Q: What does PET-OMat-S (machine-learned potential) give for LaBC (I4mm, no. 107)?
A: The elastic modulus C11 is 120.6 GPa, the elastic modulus C12 is 40.28 GPa, the elastic modulus C13 is 17.17 GPa, the elastic modulus C33 is 252.4 GPa and the elastic modulus C44 is -19.62 GPa.

Task: estimate the DFT (LDA) result for Al4B3P7 (Cm, no. 8) (remark: doubtful).
Answer: directionally averaged hole effective mass (harmonic mean) 0.453 m₀

Task: estimate the HSE06@PBE result for beta-Si3N4 (-2.4% equibiaxial strain in (10-10), other strain components zero).
Answer: calculated minimum direct band gap 6.358 eV
When unstrained Si3N4 (γ, spinel, Fd-3m) is measured, the band gap is 5.05 eV (direct).

Q: What does DFT (PBE) give for BiFeO3 (R3m, no. 160) (pressure: 2.5 GPa) (remark: doubtful)?
A: The maximum local spin moment is 2.419 μB.
Experiment gives BiFeO3 (R3c) an ordered moment of 3.9 μB (for Fe, give or take 0.2, including the spin that spreads onto neighbouring oxygen, at 5 K, by inelastic neutron scattering, on a single crystal).

Q: What does DFT (PBEsol) give for cubic BaNbO3?
A: The formation energy from the elements is -2.96 eV atom⁻¹.

Q: What does DFT (PBEsol) give for TaNbO5 (Cm)?
A: The volume is 13.8 Å³/atom.

Q: What does TPSS give for In3PAsSb (Imm2, no. 44) ((001)-plane biaxial strain: -0.75%)?
A: The energy difference ΔE with respect to the unstrained lattice is 0.919 meV/atom and the average in-plane normal stress (+ tensile, − compressive) is -0.515 GPa.

Q: What does DFT (PBE) give for LiC (Immm, no. 71) (uniaxial [001] strain of +3%)?
A: The lattice parameter a is 3.610 Å, the unit cell dimension b is 4.834 Å, the c lattice constant is 5.547 Å, the density is 1.300 g/cm³, the avg. NN distance rNN is 1.739 Å and the shortest Li–X distance (X in the first shell) is 2.220 Å.
Measurements on LiC (Immm) find a = 3.656, b = 4.834, c = 5.442 Å (single crystal, powder X-ray diffraction, on the paper's own axes). Measurements on unstrained LiC (orthorhombic, Immm) find a density of 1.3 g/cm³.

Q: What does SevenNet-l3i5 (machine-learned potential) give for Ti2MnFe (P4/mmm, no. 123) (remark: without LO-TO splitting)?
A: The ω_max(Γ) is 324 cm⁻¹.

Q: What does DFT (PBE) give for SnSb2S2Te2 (I-4m2, no. 119)?
A: The lattice parameter a is 6.035 Å, the c lattice constant is 11.12 Å, the density is 5.587 g/cm³ and the avg. NN distance rNN is 2.873 Å.

Q: What does LAK give for A15 Nb3Rh (uniaxial [110] strain of +3%)?
A: The DOS near EF (about ±0.2 eV) is 0.584 states/eV per atom.

Task: estimate the DFT (PBE) result for Hf4PtSi3 (Pm, no. 6) (+4.5% equibiaxial strain in (001), other strain components zero).
Answer: DOS near EF (about ±0.2 eV) 0.624 states/eV per atom, energy difference ΔE with respect to the unstrained lattice 71.79 meV/atom and average in-plane normal stress (+ tensile, − compressive) 12.86 GPa

Task: estimate the DFT (PBE) result for K4NaCl5 (I4/m, no. 87) (pressure: 8 GPa).
Answer: ΔV/V0 -22.23 %

Task: estimate the DFT (PBEsol) result for In2Ga3P5 (R3m, no. 160).
Answer: calculated minimum direct band gap 0.800 eV
As measured, Ga0.6In0.4P (alloy, F-43m) has a band gap of 1.85 eV (approximate; 30-35 nm film made by In ion implantation of GaP(111) and annealing).

Q: What does PET-OMat-S (machine-learned potential) give for Ca4ZnO5 (I4/mmm) (-0.8% uniaxial strain along [001])?
A: The volume is 13.4 Å³/atom.

Q: What does PBE+U give for Pb4Cr2O7 (Cmce)?
A: The lattice parameter a is 14.21 Å, the unit cell dimension b is 5.500 Å and the c lattice constant is 10.75 Å.

Q: What does DFT (r2SCAN) give for NiAs-type MoN (P63/mmc) (remark: doubtful: the k-mesh, or the interpolation on it, may be too coarse)?
A: The DOS near EF (about ±0.2 eV) is 0.451 states/eV per atom and the mean Fermi velocity ⟨vF⟩ is 7.187 10⁵ m/s.

Q: What does DFT (PBE) give for Al2PAs (Pmn21) (remark: without LO-TO splitting)?
A: The ω_max(Γ) is 420 cm⁻¹.

Task: estimate the DFT (PBEsol) result for CoPd (P-6m2).
Answer: formation energy from the elements 0.11 eV atom⁻¹

Task: estimate the DFT (PBEsol) result for La3FeAl2O9 (P4/mmm, no. 123) (-3% equibiaxial strain in (001), other strain components zero).
Answer: avg. NN distance rNN 1.992 Å, shortest La–X distance (X in the first shell) 2.588 Å and longest La bond length in the first coordination shell 2.645 Å

Task: estimate the DFT (PBEsol) result for Mg2Zn2S3Se (Amm2).
Answer: calculated band-gap energy 1.97 eV

Task: estimate the DFT (PBEsol) result for Ge4SnSiN8 (R3m) (+0.5% biaxial strain in the (0001) plane).
Answer: lattice parameter a 5.882 Å, c lattice constant 14.43 Å, density 6.332 g/cm³, avg. NN distance rNN 1.907 Å, shortest Si–X distance (X in the first shell) 1.812 Å and longest Si bond length in the first coordination shell 1.890 Å

Q: What does MACE-MPA-0 (machine-learned potential) give for BaSrHf2O6 (Fm-3m) (-0.8% biaxial strain in the (110) plane)?
A: The energy difference ΔE with respect to the unstrained lattice is 1.892 meV/atom and the average in-plane normal stress (+ tensile, − compressive) is -2.644 GPa.

Q: What does DFT (PBEsol) give for CuCo2AlO4 (C2/m, no. 12) ((001)-plane biaxial strain: -0.75%)?
A: The calculated band-gap energy is 0.00 eV.

Q: What does DFT (r2SCAN) give for a free-standing 2D crystal of HgGeBr6?
A: The E_vac − E_CBM is 5.36 eV.

Q: What does revPBE give for La2YLuO6 (P3m1) (+1.5% uniaxial strain along [11-20], other dimensions held) (remark: doubtful)?
A: The directionally averaged hole effective mass (harmonic mean) is 3.986 m₀.

Q: What does MACE-MPA-0 (machine-learned potential) give for LiBiZr2O6 (R3, no. 146)?
A: The volume is 13.9 Å³/atom.

Task: estimate the HSEsol result for HfZr2SiO8 (Cmm2).
Answer: calculated band-gap energy 4.06 eV

Task: estimate the DFT (LDA) result for Hg3S2Te (I4/mmm, no. 139).
Answer: volume 22.1 Å³/atom

Task: estimate the DFT (LDA) result for B2 ScAl (Pm-3m) (+2.4% biaxial strain in the (001) plane).
Answer: volume 18.4 Å³/atom

Task: estimate the PET-OMAD-S (machine-learned potential) result for Zr3C2 (R3m, no. 160).
Answer: volume 15.4 Å³/atom

Task: estimate the DFT (PBEsol) result for Sr2TiSnO6 (P4/mmm, no. 123) (+3.38% shear deformation between [001] and [100]) (remark: doubtful).
Answer: me* 1.74 m₀